DFT results

When wurtzite InAs (space group P63mc) is calculated with HSE06, the calculated band gap E$_g$ is 0.2 eV. As measured, InAs (wurtzite, P63mc) has a band gap of 0.48 eV (nanostructure, 10 K, polarized photocurrent spectroscopy).